Within hybrid DFT (HSE06), orthorhombic Y$_{2}$AlSe (Cmcm) is found to have a computed band gap of 0.0 eV. Within r²SCANh, orthorhombic AgSbSe$_{3}$ (Pnma) is found to have a computed band gap of 0.0 eV. Within DD-r²SCANH with spin-orbit coupling, rhombohedral GaAlSb$_{2}$ (R3m) is found to have a computed band gap of 0.8 eV. monoclinic LaTaN$_{3}$ (P2$_{1}$/c) was studied in DD-r²SCANH with spin-orbit coupling, where its computed band gap equals 1.3 eV. monoclinic lutetium monosilicate (C2/c) was studied in hybrid DFT (HSE06), where its computed band gap equals 6.1 eV. Experiment gives Lu2SiO5 (monoclinic C2/c) an optical gap of 6.26 eV (single crystal, 298 K, Ce-doped, unoriented plate, linear extrapolation of absorption edge, optical transmission). orthorhombic Cd$_{4}$Se$_{3}$S (Pmm2) was studied in G0W0 with spin-orbit coupling, where its computed band gap equals 1.7 eV. tetragonal TiPt$_{8}$ (I4/mmm) was studied in DFT (r2SCAN), where its computed band gap equals 0.0 eV. Within DFT (r2SCAN), monoclinic Mn$_{3}$Ge$_{5}$Br$_{16}$ (C2/m) is found to have a computed band gap of 2.9 eV. Ba3InAs3 (Cmce) was studied in r²SCAN+rVV10, where its computed band gap equals 0.8 eV. Within hybrid DFT (HSE06), cubic Ba$_{4}$Zr$_{3}$TiO$_{12}$ (Im$\bar{3}$m) is found to have a computed band gap of 4.1 eV. monoclinic Zn$_{4}$Fe$_{4}$Rh$_{3}$SbO$_{16}$ (C2/m) was studied in hybrid DFT (HSE06), where its computed band gap equals 1.1 eV. trigonal Cd$_{5}$Te$_{4}$Se (P3m1) was studied in DD-RSH-CAM with spin-orbit coupling, where its computed band gap equals 1.3 eV. Experiment gives Cd5Te4Se (alloy, F-43m) a band gap of 1.43 eV (photoluminescence). Within hybrid DFT (HSE06), CO2 (Pa-3) is found to have a computed band gap of 8.7 eV. hexagonal Ti$_{2}$Cr$_{3}$Si (P6$_{3}$/mmc) was studied in DFT (r2SCAN), where its computed band gap equals 0.0 eV. Ag2MgSiSe3S (Pc) was studied in DFT (r2SCAN), where its computed band gap equals 1.9 eV. orthorhombic BaLaGaO$_{4}$ (P2$_{1}$2$_{1}$2$_{1}$) was studied in DFT (r2SCAN), where its computed band gap equals 4.7 eV. cubic Bi$_{3}$ScO$_{6}$ (Ia$\bar{3}$) was studied in hybrid DFT (HSE06), where its computed band gap equals 3.2 eV. tetragonal Nb$_{7}$W (I4/mmm) was studied in DFT (r2SCAN), where its computed band gap equals 0.0 eV. Within hybrid DFT (HSE06), orthorhombic Gd$_{2}$SnSe$_{5}$ (Pbam) is found to have a computed band gap of 0.1 eV. In experiments on Gd2SnSe5 (phase not stated), the optical gap is 1.7 eV. Within DFT (r2SCAN), cubic Ti$_{2}$NbZn (Fm$\bar{3}$m) (non-spin-polarized) is found to have a computed band gap of 0.0 eV. Within G0W0 with spin-orbit coupling, monoclinic PdGeS$_{3}$ (C2/m) is found to have a computed band gap of 2.2 eV. Within r²SCAN0, monoclinic BaSr(O$_{2}$)$_{2}$ (C2/m) is found to have a computed band gap of 5.3 eV. triclinic Y$_{2}$Te$_{5}$O$_{13}$ (P$\bar{1}$) was studied in G0W0 with spin-orbit coupling, where its computed band gap equals 4.9 eV. trigonal Ag$_{2}$InAlO$_{4}$ (P$\bar{3}$m1) was studied in DD-RSH-CAM with spin-orbit coupling, where its computed band gap equals 2.8 eV. Ag3AsO4 (P-43n) was studied in DFT (r2SCAN), where its computed band gap equals 0.1 eV. Experimentally, Ag3AsO4 (P-43n) has a band gap of 1.55 eV (powder, diffuse reflectance). orthorhombic caesium peroxide (Immm) was studied in hybrid DFT (HSE06), where its computed band gap equals 3.1 eV. Mg3SeS2 (Cc) was studied in hybrid DFT (HSE06), where its computed band gap equals 4.1 eV. orthorhombic lanthanum scandium oxide was studied in G0W0 with spin-orbit coupling, where its computed band gap equals 7.0 eV. In the lab, it shows a band gap of 6.0 eV (onset of optical conductivity). orthorhombic disilver selenide (Pnma) was studied in r²SCAN+rVV10, where its computed band gap equals 0.0 eV. In experiments on Ag2Se (P212121), the band gap is 0.2 eV (polycrystal). Within r²SCANh, rhombohedral Sr$_{7}$Bi$_{12}$MgO$_{38}$ (R3) is found to have a computed band gap of 1.5 eV. triclinic Cd$_{8}$Zn$_{3}$ReTe$_{12}$ (P1) was studied in hybrid DFT (HSE06), where its computed band gap equals 0.8 eV. Within DD-r²SCANH with spin-orbit coupling, triclinic Ag$_{7}$CuGa$_{8}$Se$_{8}$S$_{8}$ (P1) is found to have a computed band gap of 2.0 eV.